DFT results

DFT-HSE06 predicts that Ca2Zr3O8 (C2/m) has a theoretical direct band gap of 5.57 eV, a calculated density of 4.31 g/cm3 and an E_hull (compound itself excluded from the hull) of 40 meV atom⁻¹.

r2SCAN+rVV10 predicts that half-Heusler MgAuSn (F-43m) has an average volume per atom of 22.0 Å^3/atom. Measurements on it find a volume of 21.95 Å³/atom (diffraction).

DFT-r2SCAN gives ZrMnSb (P4/nmm) an average volume per atom of 20.0 Å^3/atom.

DFT-r2SCAN predicts that Ca2BeSi2O7 (P-421m) has a static dielectric constant of 8.3.

DFT-r2SCAN gives L12 Pt3Pb a modulus of elasticity in shear of 47 GPa and an elastic modulus of 129 GPa.

DFT-r2SCAN gives a single copper impurity atom in Ti4MoC5 (R-3m) a copper heat of solution of 1.55 eV, an enthalpy of solution of Cu at saturation of 1.55 eV, a change in supercell volume due to one Cu atom of 9.5 Å3 and an enthalpy of solution at saturation relative to that from the pure element of 0.00 eV.

the study of a defect (r2SCAN, against HSE06's band edges) predicts that interstitial bromine in LaY3O6 (Ia-3) has an E_form (mid-gap Fermi level, growth conditions favoring the defect) of 4.32 eV and an energy to form the interstitial from its elemental reservoir at a mid-gap Fermi level of 3.00 eV.

DFT-r2SCAN gives La2NiPtO6 (P21/c) a modulus of elasticity in shear of 61 GPa and an elastic modulus of 162 GPa.

r2SCANh predicts that In24Al7SbN32 (P1) has a ΔHf of -0.35 eV atom⁻¹.

DFT-r2SCAN gives Ca2NiCoN2 (P42/mnm) an average volume per atom of 14.7 Å^3/atom.

r2SCAN, against HSE06's band edges gives a gallium-on-aluminum antisite in MgGaAlO4 (P4122) a donor ionization energy of 4.90 eV and a deepest defect transition level, from the nearer of the VBM and CBM of 0.69 eV.

DFT-PBEsol predicts that Sc4As3Se (Cmmm) has an average volume per atom of 19.8 Å^3/atom.

band alignment in G0W0 (on r2SCAN's bands) predicts that the (110) surface of cubic SrTiO3 (Pm-3m) has an IP (G0W0) of 7.25 eV and a G0W0 electron affinity of the most stable surface of 3.63 eV. In the lab, SrTiO3 (cubic perovskite, Pm-3m) shows an ionisation energy of 7.5 eV ((001) face, photoelectron spectroscopy). In the lab, SrTiO3 (perovskite, Pm-3m) shows an electron affinity of 4.1 eV (single crystal).

r2SCAN+rVV10 predicts that the (021) surface of CuMgInTe3 (C2221) has a surface energy σ of 0.54 J/m².

DFT-r2SCAN gives Dy2Re2Si2B (C2/m) a ΔHf of -0.69 eV atom⁻¹.

r2SCAN+rVV10, against HSE06's band edges predicts that a cobalt atom occupying a silicon lattice site in Ag2CdSiSe3S (Cm) has a donor ionization energy of 1.48 eV, an energy of the defect's acceptor level (E_VBM = 0) of 0.55 eV, a deepest defect transition level, from the nearer of the VBM and CBM of 0.55 eV, a defect PL peak position of 0.86 eV and a defect capture barrier Eb (classical) of 1.72 eV.

DFT-r2SCAN gives Ca2ZnN2 (I4/mmm) a magnetization M of 0.00 μ_B/atom.

DFT-r2SCAN gives the (211) surface of Ti6Ir7Ga16 (Fm-3m) a surface energy σ of 1.45 J/m².

DFT-HSE06 predicts that ZnNiF6 (R-3) has a theoretical Eg of 3.68 eV.

DFT-r2SCAN gives the (312) surface of Ta2Si (I4/mcm) a surface energy σ of 2.80 J/m².

DFT-r2SCAN gives the (10-14) surface of Cs2BaP2O6 (R-3m) a surface energy σ of 0.60 J/m².

DFT-r2SCAN predicts that interstitial chlorine in Co8Ga (I4/mmm) has a partial atomic volume of a single added Cl atom of 21.2 Å3 and a change in total magnetization of the cell upon insertion of one Cl atom of -0.59 μB.

r2SCAN+U predicts that Sr8Y3Cu8ScNb4O32 (P1) has a site magnetic moment (max.) of 0.61 μB, a volume magnetization μ0M of 0.00 T and a FM stabilisation energy against the most favourable competing order of -156 meV per magnetic atom.

DFT-r2SCAN predicts that the (001) surface of Ba8PbZn15O24 (Fmm2) has a surface energy σ of 0.59 J/m².

DFT-r2SCAN predicts that PrIrAl6 (P4/mmm) has a ΔHf of -0.58 eV atom⁻¹.

DFT-r2SCAN gives PbZrO4 (I41/a) a calculated density of 8.24 g/cm3, an E_hull (compound itself excluded from the hull) of 47 meV atom⁻¹ and a cohesive energy (E_coh) of 5.62 eV atom⁻¹.

RPA on RPBE's orbitals, for r2SCAN's lowest face gives Hf2Au (I4/mmm) an E_surf (RPA) of 1.87 J/m².

the study of adsorption in HSE06+D4 (starting from r2SCAN's structures) gives the (103) surface of CaPt2Al2 (I4/mmm) an energy change on hydrogen adsorption using the HSE06 hybrid functional with Grimme's D4 dispersion of -0.43 eV, a CO adsorption energy (HSE06+D4) of -1.55 eV and an E_ads(H) − E_ads(CO) (HSE06+D4) of 1.12 eV.

DFT-r2SCAN predicts that the (10-2) surface of Zr2Ta3Ge4 (P21/c) has a work function Φ of 3.72 eV.

DFT-r2SCAN gives MoNi9Zn2 (P4/mmm) an average energy of a set of vacancies of 1.53 eV.

r2SCAN+rVV10 gives interstitial germanium in TlTb5Te4 (I4/m) (remark: 4f moments left out) a binding energy for single-Ge insertion of -2.22 eV, a partial atomic volume of a single added Ge atom of 31.2 Å3 and a change in total magnetization of the cell upon insertion of one Ge atom of 0.00 μB.

r2SCAN+rVV10 predicts that LiCaMgSiN3 (C2/m) has a bulk modulus of 112 GPa.